With PET-OMAD-S (machine-learned potential), we obtain for Y3ZrRh4 in P4/mmm a volume of 18.8 Å³ per atom.
With HSE06 hybrid DFT, we obtain for CsTlNiSe2 in Imm2, No. 44 a volume of 29.8 Å³ per atom.
With r2SCAN+SOC, we obtain for MgHf2C in R-3m, No. 166 a volume of 18.0 Å³ per atom.
With BLYP, we obtain for Rh2Ag in P-3m1 a volume of 16.1 Å³ per atom.
With HSE06 hybrid DFT, we obtain for La2NiPtGe4 in Amm2 (1 + 1 superlattice) a volume of 20.1 Å³ per atom.
Calculations on ordered GaP0.5Sb0.25As0.25 in Pm, No. 6 (superlattice period 2 + 2) with AM05 yield a volume of 23.2 Å³ per atom.
With r2SCAN meta-GGA, we obtain for ordered Rb0.5K0.5CuC2 in Pmmm, No. 47 (superlattice period 2 + 2) a volume of 23.7 Å³ per atom.
Calculations on AlTe in P63/mmc with HSE06 hybrid DFT yield a volume of 24.7 Å³ per atom.
Calculations on Yb2PdPtSb2 in Pmn21, No. 31 (superlattice period 2 + 2) with DFT (PBEsol) yield a volume of 23.1 Å³ per atom.
Calculations on Cd3Zn3Se2Te4 in Pm, No. 6 with r2SCAN meta-GGA yield a volume of 29.6 Å³ per atom.
Calculations on Co4NiPt in Pmn21 (2 + 2 superlattice) with SevenNet-0 (machine-learned potential) yield a volume of 11.7 Å³ per atom.
Calculations on SrMgNi2Si2 in P-3m1, No. 164 with r2SCAN meta-GGA yield a volume of 17.5 Å³ per atom.
Calculations on L10 NiFe in P4/mmm with DFT (PBEsol) yield a volume of 10.8 Å³ per atom. When it is measured, the volume is 11.49 Å³/atom (diffraction).
Calculations on HfNiAuSi2 in I-4m2 with DFT (PBEsol) yield a volume of 14.9 Å³ per atom.
Calculations on Cr2Co in Fd-3m with r2SCAN meta-GGA yield a volume of 11.2 Å³ per atom.
Calculations on LaNb2Si2C in P4/mmm, No. 123 with r2SCAN meta-GGA yield a volume of 17.7 Å³ per atom.
With r2SCAN meta-GGA, we obtain for A15 V3Ga in Pm-3n (remark: doubtful) a volume of 13.5 Å³ per atom.
Calculations on TaTi in P4/mmm, No. 123 (superlattice period 3 + 3) with EAM (force field) (remark: doubtful: it relaxed to a cell whose proportions differ from the given one's by over 8%) yield a volume of 18.0 Å³ per atom.
With rVV10, we obtain for joséite-B (Bi4Te2S) a volume of 34.0 Å³ per atom.
Calculations on ordered In0.25Al0.5Ga0.25As0.25P0.25Sb0.5 in P1, No. 1 (superlattice period 2 + 2) with r2SCAN meta-GGA yield a volume of 26.4 Å³ per atom.
With r2SCAN meta-GGA, we obtain for TaZrInGa in P4mm, No. 99 a volume of 19.0 Å³ per atom.
Calculations on cubic perovskite sodium niobate with SevenNet-0 (machine-learned potential) yield a volume of 12.9 Å³ per atom. As measured, it has a volume of 12.24 Å³/atom (diffraction).
With PET-OMat-S (machine-learned potential), we obtain for Hf2AuIn in I4/mmm, No. 139 a volume of 20.3 Å³ per atom.
Calculations on L10 VPt with DFT (PBEsol) yield a volume of 13.8 Å³ per atom. When it is measured, the volume is 14.08 Å³/atom (diffraction).